Simulation summary

Q: What does SG4 give for Ca3Au2Cd2Sb4 (P-3m1)?
A: The mean atomic volume is 26 A^3/atom.

Task: estimate the PBEsol result for orthorhombic Co5Ge3 (Cmmm, orthorhombic) (+1.2% biaxial strain in the (010) plane).
Answer: mean atomic volume 11 A^3/atom

Task: estimate the SevenNet-l3i5 (machine-learned potential) result for tetragonal Cd3Dy (I4/mmm, tetragonal) (+1.2% uniaxial strain along [110]) (remark: doubtful).
Answer: mean atomic volume 23 A^3/atom

Task: estimate the r²SCAN result for trigonal Ga2NSb (P3m1, trigonal).
Answer: mean atomic volume 19 A^3/atom

Q: What does PBEsol give for orthorhombic AgCuCoSn (Pmmm, orthorhombic)?
A: The mean atomic volume is 14 A^3/atom.

Task: estimate the r2SCAN+rVV10 result for ZrSnPt2Se8 (Pm).
Answer: mean atomic volume 24 A^3/atom

Task: estimate the PBEsol result for hexagonal RbIn2TlSe4 (P-6m2, hexagonal).
Answer: mean atomic volume 27 A^3/atom

Task: estimate the HSEsol result for CaZrIrAl (F-43m).
Answer: mean atomic volume 18 A^3/atom

Task: estimate the SOGGA result for tetragonal AgCuAl2S4 (I-42m, tetragonal) (at 20 GPa).
Answer: mean atomic volume 16 A^3/atom

Q: What does r2SCAN+D3(BJ) give for SiSSe (P21/c)?
A: The mean atomic volume is 25 A^3/atom.

Task: estimate the rev-vdW-DF2 result for monoclinic PdS2O5 (C2/c, monoclinic) (+2.4% biaxial strain in the (010) plane).
Answer: mean atomic volume 15 A^3/atom

Task: estimate the PET-OMAD-S (machine-learned potential) result for In5GaN2As4 (Cm) (-2% biaxial strain in the (010) plane).
Answer: mean atomic volume 22 A^3/atom

Q: What does PBEsol+U give for monoclinic AgBi3O6 (P2/m, monoclinic)?
A: The mean atomic volume is 15 A^3/atom.

Q: What does PBEsol give for cubic KPbTa2O6 (Fm-3m, cubic)?
A: The mean atomic volume is 13 A^3/atom.

Task: estimate the r²SCAN result for orthorhombic MnCoSi (+1% uniaxial strain along [010]).
Answer: mean atomic volume 12 A^3/atom
Measurements on unstrained MnCoSi (Pnma) find a volume of 12.34 Å³/atom (diffraction).

Q: What does PBEsol give for monoclinic Co3PtNi2 (P2/m, monoclinic) (+1.5% uniaxial strain along [010])?
A: The mean atomic volume is 11 A^3/atom.

Q: What does PET-MAD-S 1.6+D3(BJ) (machine-learned potential) give for triclinic C12H16Cl4N2O6Pt (P-1, triclinic) (at 4 GPa)?
A: The mean atomic volume is 9 A^3/atom.
In experiments on C12H16Cl4N2O6Pt (P-1) at ambient pressure, the volume is 11.36 Å³/atom (173 K, diffraction).

Q: What does r²SCAN give for SiGe3N4O2 (P1) (+3% biaxial strain in the (001) plane)?
A: The mean atomic volume is 14 A^3/atom.

Task: estimate the r2SCAN+D3(BJ)-ATM result for monoclinic C7H8Cl2O4 (C2, monoclinic) (at 4 GPa).
Answer: mean atomic volume 9 A^3/atom
Experimentally, C7H8Cl2O4 (C2) at ambient pressure has a volume of 11.42 Å³/atom (100 K, diffraction).

Q: What does PBEsol give for TiNi2Pt (P4/mmm)?
A: The mean atomic volume is 12 A^3/atom.

Q: What does PBEsol give for monoclinic LaInCdTeSe2 (Pm, monoclinic)?
A: The mean atomic volume is 32 A^3/atom.

Q: What does PBEsol give for trigonal Ti2SiCrC4 (P3m1, trigonal)?
A: The mean atomic volume is 12 A^3/atom.

Task: estimate the SG4 result for hexagonal Ti4GaC2Se (P-6m2, hexagonal).
Answer: mean atomic volume 13 A^3/atom

Task: estimate the PBEsol result for orthorhombic URuB4 (Cmmm, orthorhombic).
Answer: mean atomic volume 10 A^3/atom